Calculated properties

We ran optB88-vdW on BaBrI (space group F-43m) (at 4 GPa) and found that its Voigt–Reuss–Hill shear modulus is 7.32 GPa, its modulus of elasticity (Hill average) is 20.74 GPa, its elastic stiffness constant C11 is 64.85 GPa, its elastic stiffness constant C12 is 29.51 GPa and its elastic stiffness constant C44 is 3.67 GPa.

When β-moly disilicide (space group P6_222) is calculated with GGA-PBEsol, the Voigt–Reuss–Hill shear modulus is 159.3 GPa, the modulus of elasticity (Hill average) is 385.5 GPa, the elastic stiffness constant C11 is 436.3 GPa, the elastic stiffness constant C12 is 80.70 GPa, the elastic stiffness constant C13 is 129.9 GPa and the elastic stiffness constant C33 is 443.2 GPa. When MoSi2 (I4/mmm) is measured, the Young's modulus is 407 GPa (ceramic, sintered). When MoSi2 (tetragonal, I4/mmm) is measured, the shear modulus is 166.5 GPa (about 96% dense, 6.041 g/cc).

We ran PET-OMat-S (machine-learned potential) on W2TiVO8 (space group Immm) (remark: not the ground state; doubtful: it relaxed to a cell whose proportions differ from the given one's by over 8%) and found that its Voigt–Reuss–Hill shear modulus is 90.44 GPa, its modulus of elasticity (Hill average) is 236.7 GPa, its ν_H is 0.308, its isotropic aggregate V_P is 6.756 km s⁻¹, its transverse sound velocity v_t of the polycrystalline aggregate is 3.556 km s⁻¹ and its Debye temperature (elastic) is 524.4 K.

When Ni2CuInSb (space group P3m1) is calculated with MACE-MPA-0 (machine-learned potential), the Voigt–Reuss–Hill shear modulus is 45.27 GPa, the modulus of elasticity (Hill average) is 118.6 GPa, the elastic stiffness constant C11 is 170.8 GPa, the elastic stiffness constant C12 is 92.89 GPa, the elastic stiffness constant C13 is 51.88 GPa and the elastic stiffness constant C33 is 199.7 GPa.

We ran MACE-MPA-0 (machine-learned potential) on B2 HfRu (space group Pm-3m) and found that its Voigt–Reuss–Hill shear modulus is 88.25 GPa, its modulus of elasticity (Hill average) is 230.2 GPa, its elastic stiffness constant C11 is 344.6 GPa, its elastic stiffness constant C12 is 121.7 GPa, its elastic stiffness constant C44 is 75.45 GPa and its ν_H is 0.304.

When Ca3SbN (space group Pm-3m) is calculated with SevenNet-l3i5 (machine-learned potential), the Voigt–Reuss–Hill shear modulus is 36.87 GPa, the modulus of elasticity (Hill average) is 89.71 GPa, the elastic stiffness constant C11 is 100.3 GPa, the elastic stiffness constant C12 is 28.96 GPa and the elastic stiffness constant C44 is 37.68 GPa.

When CoPtGeSi (space group Pmn2_1) is calculated with SevenNet-0 (machine-learned potential), the Voigt–Reuss–Hill shear modulus is 33.17 GPa, the modulus of elasticity (Hill average) is 92.58 GPa, the ν_H is 0.395, the isotropic aggregate V_P is 4.304 km s⁻¹, the transverse sound velocity v_t of the polycrystalline aggregate is 1.791 km s⁻¹ and the Debye temperature (elastic) is 248.9 K.

When tantalum monoarsenide (space group I4_1md) is calculated with GGA-PBE, the Voigt–Reuss–Hill shear modulus is 89.67 GPa, the modulus of elasticity (Hill average) is 230.0 GPa, the elastic stiffness constant C11 is 283.2 GPa, the elastic stiffness constant C12 is 154.8 GPa, the elastic stiffness constant C13 is 122.2 GPa and the elastic stiffness constant C33 is 236.3 GPa.

We ran PET-OMat-S (machine-learned potential) on Ru2FeTa (space group Fm-3m) and found that its Voigt–Reuss–Hill shear modulus is 87.78 GPa, its modulus of elasticity (Hill average) is 233.2 GPa, its elastic stiffness constant C11 is 315.9 GPa, its elastic stiffness constant C12 is 181.6 GPa, its elastic stiffness constant C44 is 105.0 GPa and its ν_H is 0.328.

We ran vdW-DF2 on cubic perovskite lead metagermanate and found that its Voigt–Reuss–Hill shear modulus is 78.45 GPa, its modulus of elasticity (Hill average) is 191.1 GPa, its elastic stiffness constant C11 is 182.3 GPa, its elastic stiffness constant C12 is 78.37 GPa, its elastic stiffness constant C44 is 103.4 GPa and its ν_H is 0.218.

When LiAuO (space group I4/mmm) is calculated with MACE-MPA-0+D3(BJ) (machine-learned potential), the Voigt–Reuss–Hill shear modulus is 30.96 GPa, the modulus of elasticity (Hill average) is 82.20 GPa, the elastic stiffness constant C11 is 145.1 GPa, the elastic stiffness constant C12 is 79.45 GPa, the elastic stiffness constant C13 is 43.71 GPa and the elastic stiffness constant C33 is 110.3 GPa.

When wurtzite zinc monosulfide is calculated with GGA-PBE, the Voigt–Reuss–Hill shear modulus is 32.67 GPa, the modulus of elasticity (Hill average) is 84.82 GPa, the elastic stiffness constant C11 is 116.1 GPa, the elastic stiffness constant C12 is 52.07 GPa and the elastic stiffness constant C13 is 39.32 GPa. As measured, it has a shear modulus of 33.3 GPa (single crystal), a Young's modulus of 87.3 GPa (single crystal), a C11 of 131.2 GPa, a C12 of 66.3 GPa and a C13 of 50.9 GPa.

We ran rigid-ion Morse (force field) on ordered Ge0.25Si0.75O2 (space group C2/m) and found that its Voigt–Reuss–Hill shear modulus is 147.1 GPa, its modulus of elasticity (Hill average) is 378.5 GPa, its ν_H is 0.287, its isotropic aggregate V_P is 10.37 km s⁻¹, its transverse sound velocity v_t of the polycrystalline aggregate is 5.668 km s⁻¹ and its Debye temperature (elastic) is 918.0 K.

We ran SevenNet-0 (machine-learned potential) on wurtzite magnesium monoxide (space group P6_3mc) and found that its Voigt–Reuss–Hill shear modulus is 43.49 GPa, its modulus of elasticity (Hill average) is 115.1 GPa, its elastic stiffness constant C11 is 179.0 GPa, its elastic stiffness constant C12 is 90.52 GPa, its elastic stiffness constant C13 is 81.96 GPa and its elastic stiffness constant C33 is 129.2 GPa. Measurements on MgO (periclase, Fm-3m) find a shear modulus of 130 GPa (298 K). Measurements on MgO (phase not stated) find a Young's modulus of 310 GPa (single crystal, 298 K, whisker, along whisker axis).

When MgSnBi2 (space group R3m) is calculated with PET-MAD-S 1.6 (machine-learned potential), the Voigt–Reuss–Hill shear modulus is 9.55 GPa, the modulus of elasticity (Hill average) is 25.82 GPa, the elastic stiffness constant C11 is 54.50 GPa, the elastic stiffness constant C12 is 31.35 GPa, the elastic stiffness constant C13 is 17.78 GPa and the elastic stiffness constant C33 is 33.18 GPa.

When Nb5MoC3B3 (space group P3m1) is calculated with PET-MAD-S 1.6 (machine-learned potential), the Voigt–Reuss–Hill shear modulus is 97.33 GPa, the modulus of elasticity (Hill average) is 263.7 GPa, the elastic stiffness constant C11 is 442.9 GPa, the elastic stiffness constant C12 is 205.9 GPa, the elastic stiffness constant C13 is 271.7 GPa and the elastic stiffness constant C33 is 338.6 GPa.

We ran MACE-MPA-0 (machine-learned potential) on ordered Hf0.25Zr0.5Ti0.25Si (space group Pm) and found that its Voigt–Reuss–Hill shear modulus is 101.4 GPa and its modulus of elasticity (Hill average) is 249.9 GPa.

When TaRu3 (space group Pm-3m) is calculated with MACE-MPA-0 (machine-learned potential), the Voigt–Reuss–Hill shear modulus is 117.6 GPa, the modulus of elasticity (Hill average) is 306.4 GPa, the elastic stiffness constant C11 is 366.8 GPa, the elastic stiffness constant C12 is 205.7 GPa, the elastic stiffness constant C44 is 151.5 GPa and the ν_H is 0.303.

When zinc metasilicate (space group R32) is calculated with MACE-MPA-0 (machine-learned potential), the Voigt–Reuss–Hill shear modulus is 77.76 GPa, the modulus of elasticity (Hill average) is 207.1 GPa, the elastic stiffness constant C11 is 315.0 GPa, the elastic stiffness constant C12 is 191.9 GPa, the elastic stiffness constant C13 is 102.8 GPa and the elastic stiffness constant C33 is 417.8 GPa.

When ordered Sn0.25Si0.75 (space group P-4m2) is calculated with GGA-PBE, the Voigt–Reuss–Hill shear modulus is 48.28 GPa, the modulus of elasticity (Hill average) is 117.1 GPa, the elastic stiffness constant C11 is 139.4 GPa, the elastic stiffness constant C12 is 20.96 GPa and the elastic stiffness constant C13 is 43.29 GPa.

When Mg6Zn2BN (space group P4/mmm) is calculated with MACE-MPA-0 (machine-learned potential), the Voigt–Reuss–Hill shear modulus is 30.16 GPa, the modulus of elasticity (Hill average) is 76.53 GPa, the elastic stiffness constant C11 is 114.4 GPa, the elastic stiffness constant C12 is 22.97 GPa, the elastic stiffness constant C13 is 24.90 GPa and the elastic stiffness constant C33 is 122.7 GPa.

When TiSSe (space group P3m1) (on the lattice of HfSSe) is calculated with rev-vdW-DF2, the Voigt–Reuss–Hill shear modulus is 16.43 GPa, the modulus of elasticity (Hill average) is 36.40 GPa, the elastic stiffness constant C11 is 78.43 GPa, the elastic stiffness constant C12 is 10.30 GPa and the elastic stiffness constant C13 is -0.54 GPa.

We ran MACE-MPA-0 (machine-learned potential) on HfMoCN (space group R3m) and found that its Voigt–Reuss–Hill shear modulus is 114.2 GPa, its modulus of elasticity (Hill average) is 296.1 GPa, its elastic stiffness constant C11 is 407.7 GPa, its elastic stiffness constant C12 is 193.0 GPa, its elastic stiffness constant C13 is 164.0 GPa and its elastic stiffness constant C33 is 339.1 GPa.

We ran PET-OMat-S+D3(BJ) (machine-learned potential) on Al6Se5S (space group Cm) and found that its Voigt–Reuss–Hill shear modulus is 17.01 GPa and its modulus of elasticity (Hill average) is 42.52 GPa.